Compound, Space group, System, Functional, Remark, Result, experiment
willemite-II N4Si3, -, -, HSE06+D3(BJ), -, calculated widest gap near the Fermi level 5.469 eV; calculated gap between filled and empty levels 5.469 eV, "N4Si3 (γ, spinel, Fd-3m): band gap = 5.05 eV"
Y3ScO6 (yttrium scandium oxide), "R3, no. 146", "substitutional Bi on the Y site (site 2 of 3), 1-in-9 replacement", PBEsol, -, calculated widest gap near the Fermi level 3.364 eV; calculated gap between filled and empty levels 3.364 eV, -
Al4AsP3, "P-4m2, no. 115", "neutral As vacancy, +1.5% biaxial strain in the (001) plane, 32-atom supercell", r2SCAN, doubtful, calculated widest gap near the Fermi level 1.024 eV, -
Mg5Zn3O8 (magnesium zinc oxide), "P-1, no. 2", "neutral antisite Mg on the Zn sublattice (site 1 of 2), supercell of 32 atoms", HSE06@PBE, -, calculated widest gap near the Fermi level 4.347 eV; calculated gap between filled and empty levels 4.347 eV, -
Ga2InN3, P-3m1, "Cd substituting for In, 1 in 4", HSE06, -, calculated widest gap near the Fermi level 0.845 eV; calculated gap between filled and empty levels 0.000 eV; net spin moment of the cell 0.994 μB; largest spin moment on one atom 0.097 μB, -
In4Ga3AlN8, Cm, -, PBE+D3(BJ), -, calculated widest gap near the Fermi level 0.596 eV; calculated gap between filled and empty levels 0.596 eV, -
rock-salt SrS, Fm-3m, "N substituting for S, 1 in 16", HSE06, doubtful, calculated widest gap near the Fermi level 2.065 eV, undoped SrS (Fm-3m): band gap = 4.1 eV (298 K)
BaSrTiSnO6, Pmm2, "neutral Ti interstitial, 30-atom cell", HSE06, -, calculated widest gap near the Fermi level 3.589 eV; calculated gap between filled and empty levels 0.755 eV, -
InAlN2 (indium aluminum nitride), "P3m1, no. 156", -, PBE, -, calculated widest gap near the Fermi level 0.363 eV; calculated gap between filled and empty levels 0.363 eV, "Al0.5In0.5N (alloy, wurtzite, P63mc): optical gap = 2.56 eV (film, sputtered on sapphire, degenerate n-type 10^20-10^21 cm-3, Burstein-Moss shifted)"
Cl6Cs2Te, "Fm-3m, no. 225", "substitutional Mo on the Te site, 1-in-4 replacement", PBE0, doubtful, calculated widest gap near the Fermi level 2.507 eV, "undoped Cl6Cs2Te (Fm-3m): optical gap = 2.51 eV (powder, optical absorption edge)"
HfTi3O8 (hafnium titanium oxide), "Pm, no. 6", "neutral O vacancy (site 2 of 8), supercell of 24 atoms", GFN1-xTB (tight binding), doubtful: it relaxed to a cell whose proportions differ from the given one's by over 8%, calculated widest gap near the Fermi level 1.048 eV; calculated gap between filled and empty levels 0.983 eV, -
MgZn3O4 (magnesium zinc oxide), "P3m1, no. 156", -, r2SCAN+D4, -, calculated widest gap near the Fermi level 1.639 eV; calculated gap between filled and empty levels 1.639 eV, "MgZn3O4 (alloy, P63mc): band gap = 3.83 eV (film, optical absorption)"
tetragonal γ-AlLiO2, -, -, AM05, -, calculated widest gap near the Fermi level 4.778 eV; calculated gap between filled and empty levels 4.778 eV, -
rutile TiO2, P42/mnm, "neutral O vacancy, 24-atom cell", PBEsol, "doubtful: the moment doesn't fit the electron count, so bands are partly filled on this k-mesh", calculated widest gap near the Fermi level 2.137 eV; calculated gap between filled and empty levels 0.000 eV, "undoped TiO2 (rutile, P42/mnm): band gap = 3.02 eV (indirect)"
MgCdZn4O6 (magnesium cadmium zinc oxide), "P3m1, no. 156", "neutral Zn vacancy (site 2 of 4), supercell of 36 atoms", PBE, "doubtful: the moment doesn't fit the electron count, so bands are partly filled on this k-mesh", calculated widest gap near the Fermi level 0.625 eV; calculated gap between filled and empty levels 0.000 eV, -
SSeW, -, "substitutional Cr on the W site in a sheet, 25% Cr-doped", GFN1-xTB (tight binding), -, calculated widest gap near the Fermi level 1.051 eV; calculated gap between filled and empty levels 1.051 eV, -
Ba2SnTiO6, Fm-3m, "Fe substituting for Ti, 1 in 4", PBE0, -, calculated widest gap near the Fermi level 3.023 eV; calculated gap between filled and empty levels 0.000 eV; net spin moment of the cell 4 μB; largest spin moment on one atom 3.691 μB, -
Cd4Zn2Se3Te3, Cm, "Al substituting for Cd (site 4 of 4), 12.5% Al", PBE, -, calculated widest gap near the Fermi level 0.427 eV; calculated gap between filled and empty levels 0.000 eV, -
O10SbTa3, "Pmm2, no. 25", "substitutional F on the O site (site 10 of 10), 10% F-doped", PBE, -, calculated widest gap near the Fermi level 0.675 eV; calculated gap between filled and empty levels 0.000 eV, -
GeSi3O8, Cmmm, "neutral O vacancy (site 2 of 3), 24-atom cell", r2SCAN, -, calculated widest gap near the Fermi level 3.601 eV; calculated gap between filled and empty levels 3.601 eV, -
Ta3VO10, P-4, "neutral Ta vacancy (4-fold site), 28-atom cell", PBEsol, -, calculated widest gap near the Fermi level 0.659 eV; calculated gap between filled and empty levels 0.151 eV, -
FH7Mg4, "Amm2, no. 38", -, r2SCAN, -, calculated widest gap near the Fermi level 4.590 eV; calculated gap between filled and empty levels 4.590 eV, -
InAl2P3, P3m1, "Cd substituting for In, under -2.4% of biaxial strain in the (0001) plane ({111} on the underlying cubic axes), 1 in 4", PBE, -, calculated widest gap near the Fermi level 0.935 eV; calculated gap between filled and empty levels 0.000 eV, -
AuCuAl2O4 (gold copper aluminum oxide), "P-6m2, no. 187", -, r2SCAN, -, calculated widest gap near the Fermi level 1.384 eV; calculated gap between filled and empty levels 1.384 eV, -